Calculated properties

Task: estimate the DFT (PBE) result for Ag3Al [Pm-3m].
Answer: crystal density 8.500 g/cm^3, ⟨d_NN⟩ 2.893 Å, cell parameter a 4.091 Å, mean Ag–neighbor distance (12 nearest neighbors) 2.893 Å and mean Al–neighbor distance (12 nearest neighbors) 2.893 Å
When Ag3Al (Mn type (cP20), P4332) is measured, the density is 8.7 g/cm³.

Task: estimate the DFT (PBEsol) result for the (11-20) facet of AsGa2N [R3m] (slab thickness = 5.4 Å).
Answer: ⟨d_NN⟩ 2.041 Å, geometric slab thickness excluding atomic radii 4.531 Å and minimum interatomic distance 1.869 Å

Task: estimate the r2SCAN meta-GGA result for a Cu atom occupying a Hg lattice site (Cu_Hg) (next to 1 Se and 3 Te) in Hg2SeTe [R3m] (substitution level 1/14).
Answer: energy of substitution 0.18 eV

Q: What does DFT (PBE) give for a Mg atom occupying a Ga lattice site (Mg_Ga) in beta-AlGaO3 (25% Mg-doped)?
A: The calculated maximum gap around the Fermi energy is 2.967 eV and the calculated HOMO-LUMO energy gap ΔE_HL is 0.000 eV.
In experiments on AlGaO3 (alloy, R-3c), the band gap is 6.45 eV (film, XPS energy-loss onset).

Task: estimate the PBE+D3(BJ) result for 1T-Se2Sn [P-3m1].
Answer: cell parameter a 3.842 Å, length of lattice vector c 6.009 Å, crystal density 5.982 g/cm^3, ⟨d_NN⟩ 2.731 Å and average layer-to-layer distance 6.009 Å
Measurements on Se2Sn (P-3m1) find a = 3.811 Å (CdI2 type (C6)) and a density of 6.01 g/cm³ (trigonal).

Task: estimate the SevenNet-l3i5 (machine-learned potential) result for CoPt2Si6 [Immm].
Answer: B_0 152 GPa

Task: estimate the HSE06@PBE result for the (11-20) surface of MgZnO2 [R-3m] (9.0 Å film).
Answer: VBM depth below vacuum 6.21 eV

Q: What does r2SCAN+rVV10 give for the (0001) surface of α-quartz SiO2 [P3121] (10.9 Å film) (remark: doubtful: it includes the strain energy of another functional's geometry)?
A: The specific surface energy is 2.66 J m-2.
Measurements on SiO2 (quartz, P3121) find a mean surface energy of 0.78 J/m² (powder).

Task: estimate the PET-OMat-S (machine-learned potential) result for the (11-20) facet of C2MgY2 [P-6m2] (slab thickness = 3.7 Å).
Answer: specific surface energy 0.68 J m-2

Q: What does HSE03 give for a two-dimensional structure of S2Sc6Se3Te4 (remark: doubtful)?
A: The VBM depth below vacuum is 6.04 eV.

Q: What does PBE0@PBE give for a neutral O vacancy (next to 1 Ge and 2 Sn) in SnGeO4 [I-4m2] (30-atom cell)?
A: The calculated maximum gap around the Fermi energy is 2.834 eV and the calculated HOMO-LUMO energy gap ΔE_HL is 2.834 eV.

Task: estimate the DFT (PBE) result for the (0 0 1) facet of MoPt2-type Ni2V (slab thickness = 7.5 Å) (remark: doubtful: it includes the strain energy of another functional's geometry).
Answer: specific surface energy 2.67 J m-2

Q: What does DFT (PBE) give for the (11-20) facet of C2MoSi [R3m] (slab thickness = 4.7 Å)?
A: The WF is 4.64 eV.

Task: estimate the WC result for a Mo atom occupying a W lattice site (Mo_W) in Li2O6TiW [R3] (substitution level 1/4) (remark: doubtful: it includes the strain energy of another functional's geometry).
Answer: energy of substitution 1.02 eV

Task: estimate the EAM (force field) result for CoCu3Ni2 [Pmmm].
Answer: mean atomic volume 11.4 Å3/atom

Task: estimate the DFT (PBE) result for a neutral O interstitial defect (O_i) in MnSe [P-3m1] (36-atom host supercell, Se-rich regime) (remark: doubtful: it includes the strain energy of another functional's geometry).
Answer: E_f 0.35 eV

Task: estimate the SevenNet-l3i5 (machine-learned potential) result for the (0 0 1) facet of C3Ta2Zr [Immm] (slab thickness = 14.5 Å).
Answer: specific surface energy 2.96 J m-2

Task: estimate the DFT (PBE) result for the (11-20) facet of AlAs2In4P3 [R3m] (slab thickness = 6.3 Å).
Answer: specific surface energy 0.60 J m-2

Task: estimate the vdW-DF-C09 result for GaAl5PSb5 [Pm].
Answer: electron band mass 0.11 m_0

Q: What does r2SCAN meta-GGA give for the (11-20) facet of AlGaNP [P3m1] (slab thickness = 3.5 Å)?
A: The electron affinity (EA) is 2.99 eV.

Q: What does DFT (PBE) give for Al4C5HfZr [R3m]?
A: The N(E) within ~0.4 eV of E_F is 0.156 states/eV per atom.

Task: estimate the DFT-LDA result for Ba2O6SnZr [Fm-3m].
Answer: mean atomic volume 14.1 Å3/atom

Q: What does DFT (PBEsol) give for a neutral Al vacancy (site 1 of 4) in GaAlAs2 [P3m1] (48-atom cell)?
A: The calculated HOMO-LUMO energy gap ΔE_HL is 0.000 eV.

Q: What does DFT (PBEsol) give for AlLiO2 [P41212]?
A: The formation energy per atom is -2.79 eV atom⁻¹.
In experiments on it, the formation enthalpy is -1190 kJ/mol (298 K, Kubaschewski's thermochemical tables).